{"compound": "alpha-Ga₄GeO₈", "method": "hybrid DFT (HSE06)", "theoretical minimum vertical gap between the valence and conduction bands [eV]": 4.27}
{"compound": "NaSi₂N₃", "space_group": "Cmc2₁", "method": "hybrid DFT (HSE06)", "theoretical minimum vertical gap between the valence and conduction bands [eV]": 5.89}
{"compound": "Pr₂Mo₄O₁₅", "space_group": "P1̄", "method": "hybrid DFT (HSE06)", "remark": "4f levels left out", "theoretical minimum vertical gap between the valence and conduction bands [eV]": 4.44}
{"compound": "CoSeO₄·5H₂O", "space_group": "P1̄", "method": "hybrid DFT (HSE06)", "theoretical minimum vertical gap between the valence and conduction bands [eV]": 4.43}
{"compound": "NaSrAs", "space_group": "P6̄2m", "method": "hybrid DFT (HSE06)", "theoretical minimum vertical gap between the valence and conduction bands [eV]": 1.54, "density ρ [g/cm^3]": 3.79, "energy above the convex hull of competing phases [meV per atom]": -71}
{"compound": "magnesium pyrovanadate", "space_group": "C2/m", "method": "hybrid DFT (HSE06)", "theoretical minimum vertical gap between the valence and conduction bands [eV]": 4.18}
{"compound": "orthorhombic cadmium diphosphide", "method": "hybrid DFT (HSE06)", "theoretical minimum vertical gap between the valence and conduction bands [eV]": 2.43, "theoretical band gap with SOC [eV]": 2.11, "measured": "CdP2 (P43212): band gap = 2.02 eV (single crystal, 293 K)"}
{"compound": "CaFe2O4-type calcium gallate", "method": "hybrid DFT (HSE06)", "theoretical minimum vertical gap between the valence and conduction bands [eV]": 5.18}
{"compound": "SbSeBr", "space_group": "Pnma", "method": "hybrid DFT (HSE06)", "theoretical minimum vertical gap between the valence and conduction bands [eV]": 2.15}
{"compound": "CuAl3As2Se2", "space_group": "P-4m2", "method": "hybrid DFT (HSE06)", "theoretical minimum vertical gap between the valence and conduction bands [eV]": 2.03, "theoretical band gap with SOC [eV]": 1.97}
{"compound": "AlTa3O9", "space_group": "P-6c2", "method": "hybrid DFT (HSE06)", "theoretical minimum vertical gap between the valence and conduction bands [eV]": 5.96, "theoretical band gap with SOC [eV]": 5.78}
{"compound": "ScHBr₂", "space_group": "P6₃/mmc", "method": "hybrid DFT (HSE06)", "theoretical minimum vertical gap between the valence and conduction bands [eV]": 3.77}
{"compound": "Gd₃YO₆", "space_group": "R3̄", "method": "hybrid DFT (HSE06)", "theoretical minimum vertical gap between the valence and conduction bands [eV]": 5.52, "density ρ [g/cm^3]": 7.01, "energy above the convex hull of competing phases [meV per atom]": 13}
{"compound": "CuC₂N₂H₁₀Cl₄", "space_group": "P2₁/c", "method": "hybrid DFT (HSE06)", "theoretical minimum vertical gap between the valence and conduction bands [eV]": 2.85}
{"compound": "gamma-C2S", "space_group": "Pnma", "method": "hybrid DFT (HSE06)", "theoretical minimum vertical gap between the valence and conduction bands [eV]": 6.10}
{"compound": "perfluoropentacene", "space_group": "C2/m", "method": "HSE06+D3", "theoretical minimum vertical gap between the valence and conduction bands [eV]": 3.11, "density ρ [g/cm^3]": 1.90, "energy above the convex hull of competing phases [meV per atom]": 426, "measured": "C22F14 (P21/c): optical gap = 1.78 eV (film, spectroscopic ellipsometry)"}
{"compound": "Zn₂Mo₃O₈", "space_group": "P6₃mc", "method": "r2SCAN+U", "theoretical minimum vertical gap between the valence and conduction bands [eV]": 2.40, "measured": "smallest direct gap = 1.9 eV (single crystal, photoelectrochemical photocurrent spectrum)"}
{"compound": "MgZnS2", "space_group": "P-4m2", "method": "hybrid DFT (HSE06)", "theoretical minimum vertical gap between the valence and conduction bands [eV]": 3.85}
{"compound": "phosphoryl bromide", "space_group": "Pnma", "method": "HSE06+D3", "theoretical minimum vertical gap between the valence and conduction bands [eV]": 4.58, "density ρ [g/cm^3]": 3.48, "energy above the convex hull of competing phases [meV per atom]": 0, "measured": "POBr3 (phase not stated): density = 3.428 g/cm³ (90 K)"}
{"compound": "Be2GeSiP4", "space_group": "I-4", "method": "hybrid DFT (HSE06)", "theoretical minimum vertical gap between the valence and conduction bands [eV]": 1.92}
{"compound": "Nb₃VO₈", "space_group": "Cm", "method": "hybrid DFT (HSE06)", "theoretical minimum vertical gap between the valence and conduction bands [eV]": 0.62, "density ρ [g/cm^3]": 4.73, "energy above the convex hull of competing phases [meV per atom]": 51}
{"compound": "Ba₂MnTe₃", "space_group": "Pnma", "method": "hybrid DFT (HSE06)", "theoretical minimum vertical gap between the valence and conduction bands [eV]": 2.09}
{"compound": "tetragonal potassium azide", "space_group": "I4/mcm", "method": "hybrid DFT (HSE06)", "theoretical minimum vertical gap between the valence and conduction bands [eV]": 5.53}
{"compound": "In₄SeS₅", "space_group": "Pmmn", "method": "r2SCANh", "theoretical minimum vertical gap between the valence and conduction bands [eV]": 1.39, "theoretical band gap with SOC [eV]": 1.39, "density ρ [g/cm^3]": 4.717, "energy above the convex hull of competing phases [meV per atom]": 69}